[HSE06 hybrid DFT] NaLi₂SbBr₆ (R3̄, #148): V/N = 29 Å3/atom
[DFT (PBEsol)] ordered ZnTe₀.₂₅Se₀.₇₅ (Pm3̄m, #221): V/N = 19 Å3/atom
[WC] intermetallic BaLa₂Ag (P4mm, #99): V/N = 34 Å3/atom
[rMS-RPBEl] intermetallic Hf₃In₂Al (P4/mmm, #123): V/N = 20 Å3/atom
[DFT-LDA] scheelite-type LuVO4 (I41/a), at 20 GPa: V/N = 10 Å3/atom [measured: LuVO4 (I41/amd) at ambient pressure: volume 12.80 Å³/atom (298 K, diffraction)]
[MACE-MPA-0 (machine-learned potential)] zirconium gallium silicide Zr₄GaSi (I422, #97): V/N = 20 Å3/atom
[DFT-LDA] BaSrAsI (R3m, #160): V/N = 36 Å3/atom
[r2SCAN meta-GGA] lead titanium oxide PbTi₂O₅ (Pmmn, #59), under 6 GPa: V/N = 12 Å3/atom
[GFN1-xTB (tight binding)] Al₇As₅Sb₂ (R3m, #160): V/N = 23 Å3/atom
[MS-B86bl] Ta₂Si₃C₅ (P3m1, #156), ε_[0001] = -1.5%, uniaxial: V/N = 12 Å3/atom
[DFT (PBEsol)] BeZn₃S₂Se₂ (Cmm2, #35): V/N = 19 Å3/atom
[r2SCAN meta-GGA] tantalum aluminum boride TaAlB₄ (P6/mmm, #191): V/N = 9 Å3/atom
[r2SCAN meta-GGA] CuZnHgBS₄ (I4̄, #82): V/N = 18 Å3/atom
[PET-OMat-S (machine-learned potential)] IrAgCu2 (P4/mmm): V/N = 14 Å3/atom
[HSE06 hybrid DFT] Cd₂SnSe₂Te (C2/m, #12): V/N = 26 Å3/atom
[r2SCAN meta-GGA] Cd3PbTe4 (Pmm2): V/N = 38 Å3/atom
[r2SCAN meta-GGA] Cd2SiS4 (I-42m), +2% uniaxial strain along [100]: V/N = 25 Å3/atom
[vdW-DF3-opt2] double perovskite Ba₂ScNbO₆ (Fm3̄m, #225): V/N = 14 Å3/atom
[HSE06 hybrid DFT] BaGaAlS4 (P4/nbm): V/N = 26 Å3/atom
[AM05] δ′-Ti2N (I41/amd), -3% biaxial strain in the (100) plane: V/N = 12 Å3/atom [measured: unstrained Ti2N (I41/amd): volume 12.58 Å³/atom (diffraction)]
[DFT-LDA] Cd₂Sn₂As₂BiSb (C2, #5): V/N = 31 Å3/atom
[HSE06 hybrid DFT] intermetallic HfFe₄Pd (F4̄3m, #216): V/N = 14 Å3/atom
[r²SCAN+D3(BJ)] MgThI₄Br₂ (C2/m, #12): V/N = 41 Å3/atom
[rev-vdW-DF2] intermetallic SrYIr₄ (F4̄3m, #216): V/N = 18 Å3/atom
[DFT (PBEsol)] intermetallic Pt₂Al₃ (I4/mmm, #139): V/N = 15 Å3/atom
[SevenNet-l3i5 (machine-learned potential)] lanthanum lutetium lithium oxide La₃LuLi₄O₄ (I4mm, #107) (remark: doubtful: it relaxed to a cell whose proportions differ from the given one's by over 8%): V/N = 26 Å3/atom
[r2SCAN meta-GGA] Ag3NbS2Te2 (C2): V/N = 27 Å3/atom
[DFT (PBEsol)] Y₂O₂Te (I4/mmm, #139): V/N = 19 Å3/atom
[r2SCAN meta-GGA] beryllium carbide Be₂C₃ (Pnnm, #58), ε_[010] = +1.2%, uniaxial: V/N = 8 Å3/atom
[PET-MAD-S 1.6+D3(BJ) (machine-learned potential)] γ-GaSe (R3m, #160), ε_[112̄0] = -0.8%, uniaxial: V/N = 24 Å3/atom [measured: unstrained GaSe (P63/mmc): volume 24.13 Å³/atom (diffraction)]
[rev-vdW-DF2] HfSnSSe₃ (P3m1, #156), under 1 GPa: V/N = 24 Å3/atom
[r²SCAN+D3(BJ)-ATM+SOC] Hf₃TaCN₃ (P4/mmm, #123): V/N = 11 Å3/atom